DFT results

Formula, Symmetry, Method, Average volume per atom [Å^3/atom], experiment
LuGaSe2, R-3m, r²SCAN+rVV10, 25, -
Rh3PbH, Pm-3m, r2SCAN, 13, -
TiCo5Al4, "P4/mmm, no. 123", r2SCAN, 12, -
Ni2MnFe3(PO4)6, R3, r²SCAN+U, 12, -
Sc3PdZn2, "P-3m1, no. 164", r2SCAN, 18, -
K4ReO5, "I4, no. 79", r2SCAN, 18, -
KCeAuTe3, "P21/m, no. 11", r²SCAN+rVV10, 34, -
Na3Eu2(BO3)3, Amm2, r2SCAN, 12, -
YMg2Al9, "R-3m, no. 166", r2SCAN, 19, -
K3AgMn2Cl8, "P-3m1, no. 164", r²SCAN+U+rVV10, 28, -
Sr3AsCl3, Pm-3m, r²SCAN+rVV10, 32, -
Ag2AlTe3, "Cc, no. 9", r²SCAN+rVV10, 30, -
Ca4InGa2, "R-3m, no. 166", r2SCAN, 29, -
CsCeZnS3, "Cmcm, no. 63", r²SCAN+rVV10, 29, -
SrMg4Cu, "Pmma, no. 51", r2SCAN, 25, -
CuAuGa2Se4, "I-4, no. 82", r2SCAN, 23, -
cubic Laves phase UIr2, -, r2SCAN, 18, volume 17.64 Å³/atom (diffraction)
Mg3TiTa3N8, "R-3m, no. 166", r2SCAN, 11, -
Rb2BaCdF6, "P21/c, no. 14", r2SCAN, 20, -
Cs4PbCd3Cl12, "Im-3m, no. 229", r²SCAN+rVV10, 30, -
Sr6PtAu3, "P21/c, no. 14", r2SCAN, 35, -
caesium hexachlororuthenate(IV), "Fm-3m, no. 225", r²SCAN+rVV10, 29, -
Ba2TbNbO6, I4/m, r2SCAN, 15, volume 15.19 Å³/atom (diffraction)
Yb2WO6, "P2/c, no. 13", r2SCAN, 12, -